Simulation summary

MS2 run on cubic TiC finished: cell volume per atom = 10 A^3/atom; vs experiment: volume = 10.13 Å³/atom (diffraction)
r²SCANh, Reuss's bound, as under hydrostatic pressure run on hcp Cd finished: bulk modulus B = 47 GPa; vs experiment: bulk modulus = 47.1 GPa
LAK run on orthorhombic CaSiN₂ finished: calculated smallest direct band-gap energy E_g,dir = 4.17 eV; vs experiment: optical gap = 4.16 eV (orthorhombic, approximate value, diffuse reflection spectrum)
PBE+D3 run on Tl₂Hg₃S₄ (C2/c) finished: ΔE_f = -0.2 eV/atom
r²SCAN+D4 run on CrS (C2/c) finished: a-axis length = 3.751 Å, b = 5.874 Å, c-axis lattice parameter = 5.995 Å, lattice parameter β = 99.61 deg
r2SCAN run on calciotantite (CaTa₄O₁₁), crystal structure from r2SCAN with D4 dispersion finished: clamped-ion dielectric permittivity ε(∞) = 4.73
BLYP run on B1 TaC finished: cell volume per atom = 12 A^3/atom; vs experiment: volume = 11.04 Å³/atom (diffraction)
optB88-vdW run on NiSO4·H2O (C2/c) finished: ΔE_f = -1.2 eV/atom
HSE06 run on P₂Se₅ (P2₁/c) finished: a-axis length = 7.253 Å, b = 22.402 Å, c-axis lattice parameter = 6.282 Å, lattice parameter β = 115.40 deg
HSE06+D3 run on B2 ErAu finished: a-axis length = 3.488 Å; vs experiment: a = 3.527 Å (diffraction)
BEEF-vdW run on HfGeO₄ (I4₁/a) finished: bulk modulus B = 208 GPa; vs experiment: bulk modulus = 242 GPa
LAK run on Li₂SiO₃ (Cmc2₁) finished: cell volume per atom = 10 A^3/atom; vs experiment: volume = 9.83 Å³/atom (298 K, diffraction)
optB86b-vdW run on C15 ZrFe₂ finished: isotropic shear modulus = 70.1 GPa, tensile modulus (isotropic) = 184 GPa, polycrystalline Poisson's ratio ν = 0.313, stiffness matrix element C11 = 237 GPa, stiffness matrix element C12 = 127 GPa, stiffness matrix element C13 = 127 GPa; vs experiment: shear modulus = 75.6 GPa (longitudinal and transverse sound velocities), Young's modulus = 186 GPa (polycrystal, sound velocities), Poisson's ratio = 0.26 (polycrystal, derived from the sound-velocity E and G of Okada et al.)
PBE run on TmFeO₃ (Pnma) (remark: of the electrons alone, at long wavelengths) finished: optical index n = 3.48, optical anisotropy Δn = 0.243
r2SCAN run on monoclinic TaNi₃ finished: a-axis length = 4.500 Å, b = 5.073 Å, c-axis lattice parameter = 8.562 Å, lattice parameter β = 100.86 deg; vs experiment: a = 4.532, b = 5.125, c = 8.632 Å (quoted cell, on the paper's own axes)
r²SCANh run on antifluorite Li₂Se finished: calculated band gap E_g = 4.0 eV
HSE06 run on Na2In2SiS6 (Cc) finished: calculated smallest direct band-gap energy E_g,dir = 3.49 eV; vs experiment: band gap = 3.27 eV (monoclinic)
B3LYP run on K₃Cr₂P₃S₁₂ (P2₁/c) (remark: it relaxed far from the starting structure) finished: calculated smallest direct band-gap energy E_g,dir = 3.32 eV
B3LYP run on defect chalcopyrite ZnGa₂S₄, based on the r2SCAN crystal structure finished: calculated band gap E_g = 3.8 eV
r2SCAN run on B1 CsH finished: bulk modulus B = 10 GPa; vs experiment: bulk modulus = 8.1 GPa (Equation of state fit to V(P) over 0-0.8 GPa)
B3LYP run on rhombohedral V₂O₃ finished: calculated band gap E_g = 2.3 eV; vs experiment: V2O3 (C2/c): band gap = 0.6 eV (at an unstated temperature)
AM05 run on V2C (Pbcn) finished: cell volume per atom = 11 A^3/atom; vs experiment: volume = 10.99 Å³/atom (diffraction)
RPBE run on marcasite-type RuAs₂ (Pnnm) finished: cell volume per atom = 17 A^3/atom; vs experiment: volume = 16.61 Å³/atom (diffraction)
vdW-DF2 run on MgAl₂O₄ spinel finished: cell volume per atom = 10 A^3/atom; vs experiment: volume = 9.42 Å³/atom (diffraction)